Computed values

## MgTaSb (P4/nmm), on the lattice of MgHfSb
r2SCAN meta-GGA results
electronic density of states near the Fermi level (within about 0.2 eV): 0.667 states/eV per atom
polarization-averaged intraband plasma energy: 2.361 eV
ħω_p,ab: 2.689 eV
free-carrier plasma energy in the c direction: 1.505 eV
orientation-averaged ρλ product: 26.22 10⁻¹⁶ Ω m²
(ρλ)_ab: 20.44 10⁻¹⁶ Ω m²

## lead hafnate (PbHfO<sub>3</sub>) (R3m)
M11 results
calculated E<sub>g</sub> (direct): 9.469 eV
experiment: PbHfO3 (perovskite, Pbam): band gap 3.4 eV (optical measurement)

## MgHg7SSe7 (P3m1)
PET-MAD-S 1.6+D3(BJ) (machine-learned potential) results
remark: without LO-TO splitting
highest phonon wavenumber at q = 0 (without LO–TO splitting): 302 cm-1

## ordered Hg<sub>0.5</sub>Zn<sub>0.5</sub>Se (Pmn2<sub>1</sub>)
r2SCAN meta-GGA results
calculated band gap: 0.3 eV

## BaMgCu (P-6m2)
HSE06 hybrid DFT results
calculated band gap: 0.0 eV

## niobium disilicide (NbSi<sub>2</sub>) (Cmcm), +2.4% biaxial strain in the (001) plane
r2SCAN meta-GGA results
average volume per atom: 16 A^3/atom
experiment: unstrained NbSi2 (P6222): volume 14.60 Å³/atom (diffraction)

## MgZnO2 (R3m), at 2 GPa
DFT (PBEsol) results
average volume per atom: 12 A^3/atom

## BeZn<sub>4</sub>Se<sub>3</sub>Te<sub>2</sub> (Imm2)
DD-r²SCANH results
calculated band gap: 2.6 eV

## IrRh<sub>2</sub>Ga<sub>3</sub> (P4/mmm)
PET-OMat-S (machine-learned potential) results
lowest zone-centre optic mode frequency (negative when imaginary): 64.81 cm-1

## C54 titanium disilicide (Fddd), +1.2% uniaxial strain along [001]
r²SCAN+rVV10 results
electronic density of states near the Fermi level (within about 0.2 eV): 0.353 states/eV per atom
polarization-averaged intraband plasma energy: 5.320 eV
orientation-averaged ρλ product: 11.93 10⁻¹⁶ Ω m²
uniaxial stress σ (positive in tension): 4.669 GPa
experiment: unstrained TiSi2 (Fddd): plasma energy 4.2 eV (Drude fit to optical constants)

## KPN2 (No. 227)
WC results
calculated E<sub>g</sub> (direct): 2.414 eV

## cinnabar-type CdTe (P3121), +0.5% uniaxial strain along [1-100]
DD-RSH-CAM results
calculated E<sub>g</sub> (direct): 1.024 eV
experiment: unstrained CdTe (F-43m): band gap 1.45 eV (bulk)

## NiW<sub>3</sub>B<sub>4</sub> (Cm)
PET-OMat-S (machine-learned potential) results
average volume per atom: 10 A^3/atom

## AuInSn (P6<sub>3</sub>mc)
DFT (PBEsol) results
average volume per atom: 24 A^3/atom

## PtAuZn (I4mm)
DFT (PBEsol) results
bulk modulus B: 186 GPa

## SrSnSSe (Pmm2)
DFT (PBEsol) results
polycrystalline shear modulus in the Voigt-Reuss-Hill approximation: 21.86 GPa
E<sub>Hill</sub>: 56.19 GPa
Poisson's ratio ν<sub>H</sub> in the Hill approximation: 0.285
longitudinal wave velocity of the polycrystalline aggregate: 3.878 km s⁻¹
transverse elastic wave velocity in the polycrystal: 2.126 km s⁻¹